Computed values

crystal  symmetry  case  functional  remark  result  measured
LaAuSb2  P4/nmm  -  r2SCAN+rVV10  -  theoretical density 8.98 g/cm3; energy above the lowest-energy combination of other phases 237 meV/atom; cohesion energy 4.05 eV per atom; N(E_F) 0.36 per eV per atom  -
NaCdF3  R3c  -  r2SCAN+rVV10  -  theoretical density 4.58 g/cm3; energy above the lowest-energy combination of other phases 33 meV/atom; cohesion energy 3.70 eV per atom  -
ordered K0.5Li0.5Br  R-3m  -  r2SCAN+rVV10  -  formation energy from the elements -1.8 eV per atom  -
Zn3SiO5  C2  -  r2SCAN  -  V/N 13 Å^3/atom  -
RbLuO2  I-42d  -  r2SCAN  without LO-TO splitting  highest Γ-point phonon frequency 695 cm-1  -
CaCdSi2O6  C2/c  -  DD-r2SCANH with spin-orbit coupling  -  calculated band gap E_g 7.2 eV  -
RbK2Au3Sb2  R-3m  start: r²SCAN  GW (G₀W₀@r2SCAN)  -  calculated band gap E_g 1.6 eV  -
BaPtSb  P-6m2  -  r2SCAN+rVV10  -  plasma energy (minimum over polarisation directions) 1.66 eV; flat-surface solar absorptance 51 %; Q_LSP (−ε′/ε″) at 532 nm 0.01; reflectance (532 nm) 50 %; visible light transmittance of a film 10 nm thick 55 %; reflectance difference between polarizations at 532 nm 30 points  -
NiPtCuGa  P4/nmm  -  r2SCAN  -  formation energy from the elements -0.4 eV per atom  -
Al3AsO6  P-3  -  r2SCAN  -  ε_∞ 3.18  -
SnICl  P2_1/c  -  r2SCAN+rVV10  -  total (electronic + ionic) dielectric constant 21  -
AgHgNO3  P2_1/m  -  HSE06+D3  -  formation energy from the elements -0.1 eV per atom  -
Ba3AsBr3  Pm-3m  -  a fit to the RPA's screening (on r2SCAN's bands)  -  inverse screening length 1.10 Å⁻¹  -
tetragonal strontium molybdate  -  -  r2SCAN, of the electrons alone, at long wavelengths  -  refr. index 1.859; birefringence 0.002  refractive index 1.94 (scheelite, single crystal)
Eu2SnF6  P-3m1  -  r2SCAN+rVV10  the magnetic order is undecided  magnetic moment per atom 1.5 μB/atom  -
KSnSiH  P3m1  -  the Wannier-Mott model (on r2SCAN's masses and permittivity)  -  Wannier exciton Bohr radius a_X 54.3 Å; excitonic binding energy E_B from the Mott–Wannier model 0.016 eV  -
KNaSe  P4/nmm  -  r2SCAN, of the electrons alone, at long wavelengths  -  birefringence 0.002; refr. index 1.881  -
CuIn  P6/mmm  -  phonons alone in PBEsol, at 300 K  -  electron λ_mfp(300 K) 14.1 nm  -
BaYbNi2P2  P-3m1  -  r2SCAN  -  highest magnetic moment on any atom 0.42 μB; saturation magnetic polarisation J_s 0.00 T; absolute spin polarisation at the Fermi level 0.0 %; energy by which FM order is favored over the best competing order -7.6 meV per magnetic atom  -
Nb5B8F2  Immm  -  r2SCAN  -  magnetic moment per atom 0.0 μB/atom  -
β-BaZn2As2  I4/mmm  -  HSE06  -  calculated band gap E_g 0.3 eV  band gap 0.23 eV (tetragonal ThCr2Si2-type (beta), ceramic, four-probe dc conductivity)
TiMoH4  P4/mmm  -  PBEsol  -  electrical resistivity of a square nanowire 8 nm wide at 300 K 22.2 micro-ohm cm; phonon-limited resistivity–density product at 300 K 110.6 μΩ cm g/cm³  -
MgBe2Br6  C2/m  -  HSE06  -  calculated band gap E_g 5.0 eV  -
NaHfF5  Cmcm  -  r2SCAN  -  theoretical density 4.90 g/cm3; energy above the lowest-energy combination of other phases 17 meV/atom; cohesion energy 5.50 eV per atom  -
CsAu(IO3)4  C2  -  r2SCAN  -  V/N 18 Å^3/atom  volume 17.16 Å³/atom (293 K, diffraction)
Tl4TiS4  P-1  -  r2SCAN+rVV10  -  theoretical density 6.48 g/cm3; cohesion energy 3.78 eV per atom  -
IrBe3  C2/m  -  r2SCAN  -  calculated band gap E_g 0.0 eV  -
CaMgIn4Sn2  P4/mmm  -  r2SCAN  -  calculated band gap E_g 0.0 eV  -
C3H  P6_3/mcm  -  r2SCAN  -  theoretical density 2.65 g/cm3; energy above the lowest-energy combination of other phases 144 meV/atom; cohesion energy 6.23 eV per atom  -
NaI3Br3  P1  -  r2SCAN+rVV10  -  energy above the lowest-energy combination of other phases 21 meV/atom  -
CeHf2O6  Pca2_1  -  r2SCAN  -  minimum principal piezoelectric strain coefficient for a field along the polar axis -1.8 pC/N; highest piezoelectric coupling k² for thickness-shear vibration 14.3 %; largest transverse piezoelectric stress coefficient e31,f of a film clamped in plane 4.29 C m⁻²; maximum piezoelectric energy-harvesting FOM (e31,f)²/(ε_0ε_r) 61.7 GPa  -
hydrogen chloride  P6_3/m  -  r2SCAN+rVV10  -  magnetic moment per atom 0.0 μB/atom  -